Calculated properties

SbGaPAs (Pm) | PET-MAD-S 1.6 (machine-learned potential) | average volume per atom 25.0 Å³ per atom
trigonal Cu1 In1 Se2 (P3m1) | DFT (PBEsol) | average volume per atom 24.1 Å³ per atom; vs expt.: Cu1 In1 Se2 (I-42d): volume = 24.24 Å³/atom (diffraction)
cubic Al1 Cu1 (Pm-3m) | EAM (force field) | average volume per atom 14.0 Å³ per atom; vs expt.: Al1 Cu1 (C2/m): volume = 14.03 Å³/atom (diffraction)
trigonal Cd1 Hg1 Mg1 Se3 (P3m1), (11-20) plane strained biaxially by +0.8% | DFT (r2SCAN) | average volume per atom 28.5 Å³ per atom